Simulation summary

According to DFT (PBEsol), a sheet of TaWSe4 has an a of 3.353 Å, a unit cell dimension b of 5.813 Å, an average distance from each atom to its closest neighbor of 2.541 Å, a thickness d from the bottommost to the topmost atom of 3.381 Å, a shortest W–neighbor distance in the first coordination shell of 2.533 Å and a longest center-to-vertex distance in the W coordination polyhedron of 2.543 Å.
At the mBJ level, NaBH4 (P42/nmc) shows a computed smallest valence-to-conduction band gap at the same k-point of 9.142 eV.
According to PET-OMat-S (machine-learned potential), ordered PtGe0.5Si0.5 (P2_1/m) has an atomic volume of 16.1 Å^3/atom.
According to DFT (PBEsol), KLi2AsO4 (I-42m) has a lowest ω_opt(Γ) (< 0 if imaginary) of 155.5 cm⁻¹, an ε∞ (isotropic average) of 2.873, a long-wavelength refractive index n∞ averaged over polarisation directions of 1.695 and a Δn (ne − no) of 0.021.
At the PET-MAD-S 1.6 (machine-learned potential) level, ordered Hf0.5Ti0.5S2 (Pc) shows a ΔEf of -1.50 eV per atom.
At the DFT (PBEsol) level, CsF4Ga (I-4m2) shows an atomic volume of 19.7 Å^3/atom.
At the DFT (PBEsol) level, O6Sn2Ti (C2) shows an atomic volume of 12.8 Å^3/atom.
According to DFT (PBE), ordered Si0.5Ge0.5 (P6_3/mmc) has an atomic volume of 18.6 Å^3/atom.
According to MS2, Au2B2CLu (I4/mmm) has a density of states within about 0.2 eV of the Fermi energy of 0.220 states/eV per atom.
According to DFT (PBEsol), N3Sc2Y (P-3m1) (remark: doubtful) has a C44 of 145.9 GPa, a VRH Poisson's ratio of 0.200, a polycrystalline longitudinal sound velocity of 8.804 km s⁻¹, a polycrystalline shear wave velocity of 5.389 km s⁻¹ and a Debye temperature derived from elastic moduli of 769.3 K.
At the PBE+D3(BJ) level, WMoSSe3 (P3m1) (+1.5% biaxial strain in the (0001) plane) shows a directional harmonic mean hole mass ⟨1/mh*⟩⁻¹ of 0.766 m_e, an E(ε) − E(0) of 6.142 meV/atom and an avg. in-plane stress (+ = tension) of 3.447 GPa.
According to HSE06@PBE, MoO6SnSr (P312) (fixed CaSnMoO6 cell) has a computed Eg of 3.81 eV.
According to DFT-LDA, Ge3Si (P-6m2) (+1% uniaxial strain along [0001]) has a lowest ω_opt(Γ) (< 0 if imaginary) of 53.92 cm⁻¹.
According to r2SCAN meta-GGA, C2GeSi2Sn (Imm2) (under biaxial strain of +1.5% in the (010) plane) (remark: doubtful) has an E(ε) − E(0) of 5.654 meV/atom.
According to DFT (PBE), AuLiNa6S4 (C2/m) has a computed Eg of 2.45 eV.
At the HSE06@PBE level, fluorite-type F2Mg shows a computed smallest valence-to-conduction band gap at the same k-point of 9.266 eV. When F2Mg (P42/mnm) is measured, the optical gap is 11.8 eV (single crystal, approximate one-photon absorption edge).
At the AM05+SOC level, cubic HfO2 shows an atomic volume of 10.5 Å^3/atom. As measured, it has a volume of 11.15 Å³/atom (diffraction).
At the DFT (PBEsol) level, ordered Mg0.5Zn0.5O (P4/mmm) shows a lowest ω_opt(Γ) (< 0 if imaginary) of 185.3 cm⁻¹, an ε∞ (isotropic average) of 4.275, a long-wavelength refractive index n∞ averaged over polarisation directions of 2.068 and a Δn (ne − no) of 0.002.
At the DFT (PBE) level, BrClI4K2Sn (I4mm) shows a ΔEf of -1.09 eV per atom.
According to RPBE, Ag2InNi (P3m1) has a C13 of 61.85 GPa, a C33 of 135.4 GPa, a C44 of 30.13 GPa, a VRH Poisson's ratio of 0.367, a polycrystalline longitudinal sound velocity of 3.522 km s⁻¹ and a polycrystalline shear wave velocity of 1.612 km s⁻¹.
At the rSCAN level, a nanosheet of OSn (+4% uniaxial strain along the shortest lattice vector) shows an electron affinity χ of 2.52 eV.
At the r2SCAN meta-GGA level, wurtzite InP (P63mc) (remark: doubtful: it includes the strain energy of another functional's geometry) shows an energy relative to zinc blende of 5.30 meV/atom.
According to DFT-LDA, O3SnZn (C2/m) (+1.5% [100]/[010] shear strain) has a computed Eg of 0.37 eV. Experimentally, unstrained O3SnZn (R-3) has an optical gap of 3.7 eV (at an unstated temperature, by optical absorption).
At the GFN1-xTB (tight binding) level, ordered Ge0.25Si0.75 (Cm) (+0.5% strain applied along the [100] axis) shows an atomic volume of 22.6 Å^3/atom.
At the DFT (PBEsol) level, AlFeIn2O6 (C2/m) shows an atomic volume of 10.2 Å^3/atom.
According to DFT (PBE), ordered Al0.5Ga0.5Sb (P-4m2) has a lowest ω_opt(Γ) (< 0 if imaginary) of 60.18 cm⁻¹.
According to r2SCAN meta-GGA, umangite (Cu3Se2) (under biaxial strain of -1% in the (001) plane) has an atomic volume of 17.2 Å^3/atom. In experiments on unstrained Cu3Se2 (P-421m), the volume is 17.54 Å³/atom (diffraction).
According to PBE+D3(BJ), S3SnSr (P6_3/mmc) (remark: doubtful) has a density of states within about 0.2 eV of the Fermi energy of 0.146 states/eV per atom.
According to MACE-MPA-0 (machine-learned potential), In6WO12 (R-3) (-0.75% biaxial strain in the (0001) plane) has an atomic volume of 12.8 Å^3/atom. In experiments on unstrained In6WO12 (R-3), the volume is 12.19 Å³/atom (diffraction).
At the rev-vdW-DF2 level, B2N3Sb (C2/m) shows a mean distance between the antimony site and the 3 closest atoms of 2.042 Å.
At the DFT (PBEsol) level, CdK2O6Se2 (R-3m) (under biaxial strain of +1% in the (0001) plane) shows an E(ε) − E(0) of 1.352 meV/atom and an avg. in-plane stress (+ = tension) of 1.298 GPa.
According to SCAN, GeNiPt3Si3 (Pm) (+2.25% [001]/[010] shear strain) has a computed Eg of 0.00 eV.